ScGa3C3 in P-6m2 | PET-OMat-S (machine-learned potential) (remark: without LO-TO splitting) | top optical phonon: 594 cm⁻¹
Na4AuBiS4 in C2/m, uniaxially strained by -1.2% along [010] | PBEsol | volume: 23.9 Å³ per atom
WAl in Cmme | PBEsol | volume: 15.6 Å³ per atom
GeSc2S4, nanosheet | r²SCAN (remark: doubtful) | ionization potential: 6.47 eV
PbCdSSe in P3m1 | revPBE+D3(BJ) | calculated smallest direct gap: 0.334 eV
In2GaAl3N6 in P31m | MACE-MPA-0+D3(BJ) (machine-learned potential) | energy of formation: -0.83 eV per atom
InGaAlAs3 in P63mc | PBEsol | lowest optical phonon at the zone centre (negative if imaginary): 30.04 cm⁻¹
ordered Si0.5Ge0.5 in R-3m, (10-10) biaxial strain, ε = +2% | LDA | energy relative to the unstrained cell: 9.463 meV/atom | mean in-plane stress, positive in tension: 3.527 GPa
RbKTe3 in Cmc21 | MACE-MPA-0 (machine-learned potential) | lowest optical phonon at the zone centre (negative if imaginary): 33.46 cm⁻¹
Nb4TaN5 in P-6m2 | RPBE | density of states within about 0.2 eV of the Fermi level: 0.091 states/eV per atom
ScGe2GaSe5 in P3m1 | rVV10 (remark: doubtful) | density of states within about 0.2 eV of the Fermi level: 0.113 states/eV per atom
B4AlSbAs4 in Cm, under +1.5% shear between [010] and [001] | WC (remark: doubtful) | mean electron mass: 0.45 electron masses
InSbSe2Te in R3m, constrained to the BiSbSe2Te lattice | PBE+D3(BJ) | calculated band gap: 0.45 eV
niobium(IV) carbide in F-43m | SCAN | density of states within about 0.2 eV of the Fermi level: 0.411 states/eV per atom | mean Fermi velocity: 6.182 10⁵ m/s
silver fluoroborate in Cmcm | SevenNet-0+D3(BJ) (machine-learned potential) | volume: 13.7 Å³ per atom [lab value: AgBF4 (Pnma): volume 12.09 Å³/atom (diffraction)]
Re2Se3Te in P3m1 | PBE+D3(BJ) | energy of formation: -0.01 eV per atom
NbReS4, nanosheet | PBE (remark: without LO-TO splitting) | top optical phonon: 441 cm⁻¹
ordered Zr0.5Ti0.5N in P3m1, (0001) biaxial strain, ε = +0.5% | PET-OMAD-S (machine-learned potential) | volume: 10.6 Å³ per atom
Cd3S2Se in P3m1, uniaxially strained by -1% along [0001] | PBE | calculated smallest direct gap: 0.695 eV
zinc blende gallium(III) phosphide | PBE | Poisson's ratio (Hill average): 0.223 | Vickers hardness (empirical estimate): 7.785 GPa | longitudinal speed of sound in a polycrystal: 6.029 km/s | transverse speed of sound in a polycrystal: 3.602 km/s | elastic Debye temperature: 429.9 K [lab value: Poisson's ratio 0.307 (zincblende), Knoop hardness 9.45 GPa (25 g load, varies by ±1550 MPa with indenter orientation), longitudinal speed of sound 6.32 km/s (298 K), transverse speed of sound 3.75 km/s, Debye temperature 456 K (zincblende)]
titanium in P6/mmm, at 8 gigapascals | r²SCAN | volume: 16.0 Å³ per atom [lab value: Ti (P63/mmc) at ambient pressure: volume 17.66 Å³/atom (diffraction)]
ideal beta-cristobalite germanium oxide, at 1.5 gigapascals | MACE-MPA-0 (machine-learned potential) | volume: 21.1 Å³ per atom [lab value: GeO2 (P42/mnm) at ambient pressure: volume 9.23 Å³/atom (diffraction)]
InGa2Al3N6 in Cm, uniaxially strained by +1% along [001] | r²SCAN | longest distance from N to its first shell of neighbours: 2.161 Å | mean transverse strain: -0.199 %
Mg3CdZn2O6 in P3m1, +1% uniaxial strain along [11-20] | PBE | lattice constant a: 3.342 Å | lattice constant c: 16.06 Å | density: 4.375 g/cm³ | mean distance to the nearest neighbour: 2.011 Å | shortest distance from Cd to its first shell of neighbours: 2.162 Å | longest distance from Cd to its first shell of neighbours: 2.268 Å
ordered In0.5Ga0.5Sb in Cm | PET-MAD-S 1.6 (machine-learned potential) (remark: without LO-TO splitting) | top optical phonon: 210 cm⁻¹
TiV4Si3 in I4/mcm, (001) biaxial strain, ε∥ = +3%, ε⊥ = 0 | SevenNet-0 (machine-learned potential) | energy relative to the unstrained cell: 29.73 meV/atom | mean in-plane stress, positive in tension: 10.87 GPa
ordered MoSSe0.5Te0.5 in P3m1, uniaxially strained by -1% along [11-20] | PBE+D3(BJ) | lattice constant a: 3.255 Å | lattice constant c: 12.63 Å | density: 6.668 g/cm³ | mean distance to the nearest neighbour: 2.494 Å | shortest distance from S to its first shell of neighbours: 2.419 Å | longest distance from S to its first shell of neighbours: 2.429 Å
diarsenic trisulfide in C2/m | SevenNet-l3i5+D3(BJ) (machine-learned potential) | volume: 20.2 Å³ per atom [lab value: As2S3 (P21/c): volume 23.14 Å³/atom (diffraction)]
Sc2AlN3 in C2/m | LAK | calculated band gap: 1.07 eV
C15 CaAl2 in Fd-3m | vdW-DF-cx | energy of formation: -0.39 eV per atom [lab value: formation enthalpy -100 kJ/mol, or -0.346 eV/atom]
trigonal tellurium | PBE | bulk modulus: 21 GPa [lab value: bulk modulus 23 GPa (298 K)]
Ruddlesden-Popper Sr2TiO4 in I4/mmm | HSE06 | calculated band gap: 3.42 eV [lab value: band gap 3.25 eV (powder, photoelectrochemical photocurrent spectrum)]